Calculated properties

Calculations on Zn₂Mg₃Au (space group Amm2) with DFT (r2SCAN) yield a cell length a of 4.672 angstrom, a lattice constant b of 8.657 angstrom, a length of lattice vector c of 5.111 angstrom, a crystallographic density Dx of 6.437 g/cm³, an average nearest-neighbour interatomic distance of 2.783 angstrom and an average distance d_avg from Au to the 12 nearest atoms of 2.876 angstrom. Calculations on MgTaN2 (space group R-3m) with DFT (PBEsol) (remark: without LO-TO splitting) yield an ω_max(Γ) of 689 cm⁻¹. When GeO2 (P3121) is measured, the volume is 13.54 Å³/atom (298 K, diffraction). With DFT (PBEsol), we obtain for α-quartz germanium oxide an average volume per atom of 13.6 Å3/atom. With DFT (r2SCAN), we obtain for NiSr₂O₂F₂ (space group I4/mmm) an E_form of -2.93 eV per atom. Calculations on Zr₃Hf₅O₄ (space group Cm) with DFT (PBEsol) yield a compression modulus of 177 GPa. With hybrid DFT (HSE06), we obtain for Al₄InP₃As₂ (space group Imm2) (-2.4% biaxial strain in the (001) plane) a cell length a of 3.891 angstrom, a lattice constant b of 19.45 angstrom, a length of lattice vector c of 5.773 angstrom, a crystallographic density Dx of 3.539 g/cm³, an average nearest-neighbour interatomic distance of 2.381 angstrom and a minimum first-shell coordination distance d_min of Al of 2.344 angstrom. With optPBE-vdW, we obtain for C₂BiSbO₆ (space group R3m) an average electron effective mass of 0.40 m_e. Calculations on Fe₅W₃ (space group P4/mmm) with optB88-vdW yield a magnetic moment of 1.12 μB/atom. Calculations on CaCd2C3N6 (space group C2/m) with DSH yield a computed energy gap of 4.79 eV. Calculations on Ba₂GeS₄ (space group Ama2) (on the lattice of Ba2SiS4) with DFT (r2SCAN) yield a minimum optical phonon frequency ω_min at the Γ point (imaginary modes negative) of 41.57 cm⁻¹, a one-third of the trace of the high-frequency dielectric tensor of 4.597 and a directionally averaged long-wavelength refractive index of 2.144. Calculations on Zn₂CdBeS₄ (space group R3m) with DFT (r2SCAN) yield an εs of 8.9. With DFT (r2SCAN), we obtain for Ir₃Nb (space group Pm3̄m) (at 2 GPa) a minimum optical phonon frequency ω_min at the Γ point (imaginary modes negative) of 138.6 cm⁻¹.